DFT results

Task: estimate the DFT-HSE06 result for AcNaTe2 in R-3m.
Answer: theoretical minimum direct band gap 2.92 eV and theoretical band gap with SOC 1.99 eV

Q: What does DFT-r2SCAN give for Cd2Pt3S8 in R-3m?
A: The volume is 21 A^3/atom.

Task: estimate the vdW-DF-cx result for Bi3SbSe4S4 in Cm.
Answer: crystallographic density Dx 6.50 g/cm³ and energy above the convex hull of competing phases 24 meV per atom

Task: estimate the DFT-r2SCAN result for NNaS25Sc3Ta4Ti6 in P3 (remark: the magnetic order is undecided).
Answer: largest site-resolved magnetic moment 0.12 Bohr magnetons, magnetization 0.01 T and abs((N_↑ − N_↓)/(N_↑ + N_↓)) at EF 58 %

Task: estimate the DFT-r2SCAN result for the (0001) C3Ge2Ta4 surface in P-3m1.
Answer: specific surface energy 0.7 J/m^2

Q: What does DFT-HSE06 give for BeK2S4Si in C2/c?
A: The theoretical minimum direct band gap is 3.73 eV.

Task: estimate the r²SCAN+rVV10 result for AsInMgTe in R3m.
Answer: E_form -0.7 eV per atom

Measurements on CuRbS3Zr (Cmcm) find a band gap of 1.44 eV (diffuse reflectance).
Task: estimate the DFT-HSE06 result for CuRbS3Zr in Cmcm.
Answer: theoretical minimum direct band gap 1.50 eV and theoretical band gap with SOC 1.50 eV

Task: estimate the DFT-r2SCAN result for AsNbSi in P4/nmm.
Answer: E_form -0.6 eV per atom

Task: estimate the DFT-r2SCAN result for Y3TaN4 in C2/c.
Answer: crystallographic density Dx 7.91 g/cm³, energy of cohesion 6.68 eV per atom and density of states at the Fermi energy 0.232 per eV per atom

Task: estimate the DFT-r2SCAN result for FGeLiO2 in Pm.
Answer: crystallographic density Dx 4.91 g/cm³, energy above the convex hull of competing phases 46 meV per atom and energy of cohesion 4.72 eV per atom

Q: What does r²SCAN+rVV10 give for K2BeC6H3 in P-3c1?
A: The E_form is 0.0 eV per atom.